First-principles data

DFT-PBEsol predicts that rhombohedral ScAlPAs (R3m, #160) (-0.5% isotropic strain within the (11-20) plane) (remark: without LO-TO splitting) has a highest zone-center phonon frequency of 417 cm-1. PET-OMat-S (machine-learned potential) gives Y2ZrTaAs2 (Immm) a highest zone-centre vibration of the computed cell of 230.3 cm⁻¹ and an energy of mixing from YZrAs and YTaAs in the I4/mmm structure of 18.85 meV/atom. DFT-PBEsol predicts that tetragonal Ga2STe2 (I4_1md, #109) has a formation energy of -0.33 eV/atom. DFT-r2SCAN gives Al7AsSb6 (R3m) a lowest optical phonon at the zone centre (negative if imaginary) of 32.07 cm⁻¹, a mean lattice thermal conductivity at 300 K of 36.85 W/(m K), a lattice thermal conductivity across the c axis at 300 K of 39.80 W/(m K), a lattice thermal conductivity along the c axis at 300 K of 30.94 W/(m K) and a mean lattice thermal conductivity at 300 K with a single isotope of each element of 38.00 W/(m K). DFT-PBEsol gives monoclinic RbAg2AuS2 (C2/m, #12) (+0.8% isotropic strain within the (010) plane) an energy relative to the unstrained cell of 0.243 meV/atom and a mean in-plane stress, positive in tension of 0.176 GPa. PET-MAD-S 1.6 (machine-learned potential) gives orthorhombic CaLa2Al2 (Cmmm, #65) a lowest optical phonon at the zone centre (negative if imaginary) of 80.64 cm⁻¹. DFT-r2SCAN gives trigonal Sc2O2Se (P-3m1, #164) (remark: without LO-TO splitting) a highest zone-center phonon frequency of 511 cm-1. N12 predicts that tetragonal LaIrGe3 (I4mm, #107) has a formation energy of -0.82 eV/atom. TPSS gives orthorhombic NbMoRhAl5 (Pmm2, #25) a density of states within about 0.2 eV of the Fermi level of 0.553 states/eV per atom. DFT-r2SCAN gives orthorhombic GaAl2P3 (Immm, #71) (keeping the GaAl2As3 lattice) (remark: without LO-TO splitting) a highest zone-center phonon frequency of 227 cm-1. DFT-HSE06 gives hexagonal AgAu2Al (P6_3/mmc, #194) an elastic constant C33 of 204.5 GPa, an elastic constant C44 of 32.24 GPa, a Poisson's ratio (Hill average) of 0.354, a longitudinal speed of sound in a polycrystal of 3.643 km/s, a transverse speed of sound in a polycrystal of 1.730 km/s and an elastic Debye temperature of 221.3 K. PBEsol+DMFT gives SrNi2F6 (P-31m) a largest lasting moment of a d shell in the paramagnet of 1.933 μB and a largest instantaneous moment of a d shell of 1.950 μB. MS2 predicts that VCoSi (F-43m) (+2.4% biaxial strain in the (001) plane) has an energy relative to the unstrained cell of 16.42 meV/atom and a mean in-plane stress, positive in tension of 8.266 GPa. DFT-HSE06 predicts that CdZn3O4 (R-3m) has a calculated smallest direct gap of 2.040 eV and a hole mass (harmonic mean over directions) of 0.729 m_e. Experiment gives CdZn3O4 (alloy, P63mc) a band gap of 2.46 eV (film, near-band-edge luminescence). evGW@r²SCAN gives monoclinic MgCdHgZnS4 (Pm, #6) a calculated band gap of 2.77 eV. DFT-PBEsol gives Hf2SnN (R3m) a lowest optical phonon at the zone centre (negative if imaginary) of 81.80 cm⁻¹, a resistivity from phonons at 300 K (in the basal plane) of 11.85 μΩ cm, a resistivity from phonons at 300 K (along c) of 38.80 μΩ cm, an electron-phonon coupling constant λ of 0.403 and an electrons' mean free path at 300 K of 8.426 nm.